First-principles data

Q: What does CHGNet 0.3.0+D3(BJ) (machine-learned potential) give for CdI2-type MgI₂ (+2.4% (0001) biaxial strain)?
A: The lowest optical phonon at the zone centre (negative if imaginary) is 35.56 cm⁻¹.

Task: estimate the GW (G0W0 from PBE) result for delafossite ScCuO₂ (R-3m, no. 166) (+2.4% [0001] uniaxial strain).
Answer: computed smallest direct gap 3.582 eV
In experiments on unstrained ScCuO2 (3-layer polytype, R-3m), the optical gap is 3.88 eV (powder, UV-vis absorption spectra).

Task: estimate the DFT (PBE) result for BaCaSi4 (P-3m1) (on the lattice of BaSrSi4).
Answer: mean distance to the nearest neighbour 2.712 Å and mean distance from the Ca site to its 6 nearest neighbours 3.104 Å

Q: What does RPBE give for Hf₅CN₄ (R-3m, no. 166)?
A: The energy of formation is -1.6 eV/atom.

Task: estimate the MACE-MPA-0 (machine-learned potential) result for WGeSiO₆ (P2, no. 3).
Answer: volume 17 Å³/atom

Q: What does DFT-LDA give for CdSnS₂ (P-6m2, no. 187)?
A: The computed band gap is 0.0 eV.

Q: What does SevenNet-0 (machine-learned potential) give for PtCoGeSi (Pmc21)?
A: The lowest optical phonon at the zone centre (negative if imaginary) is 64.47 cm⁻¹.

Task: estimate the DFT (r2SCAN) result for HfTi₃O₈ (P-42m, no. 111).
Answer: volume 10 Å³/atom

Q: What does MACE-MPA-0 (machine-learned potential) give for MnSnBi (Fmmm)?
A: The energy of formation is 0.1 eV/atom.

Q: What does SevenNet-l3i5 (machine-learned potential) give for SrNbO3 (Imma)?
A: The energy of formation is -2.8 eV/atom.

Q: What does HSE06@PBE give for Na₃InF₆ (Fm-3m, no. 225) (pressure: 5 GPa)?
A: The computed band gap is 7.1 eV.

Task: estimate the DFT (r2SCAN) result for ZrTiN₂ (R-3m, no. 166).
Answer: density of states within about 0.2 eV of the Fermi level 0.390 states/eV per atom

Task: estimate the DFT (r2SCAN) result for WNbCSi (R3m, no. 160) (+3.6% (0001) biaxial strain, out-of-plane dimension fixed).
Answer: density of states within about 0.2 eV of the Fermi level 0.736 states/eV per atom, mean Fermi velocity 3.864 10⁵ m/s, energy relative to the unstrained cell 44.36 meV/atom and mean in-plane stress, positive in tension 13.60 GPa

Task: estimate the DFT-LDA result for MgCr₂O₄ (Cmc2₁, no. 36).
Answer: net moment 0.0 μB/atom

Task: estimate the DFT-LDA result for Pd₂Zn₃ (P4/mmm, no. 123).
Answer: density of states within about 0.2 eV of the Fermi level 0.234 states/eV per atom

Task: estimate the PET-OMAD-S (machine-learned potential) result for Mg₂YCAs (P4mm, no. 99).
Answer: lowest optical phonon at the zone centre (negative if imaginary) 67.29 cm⁻¹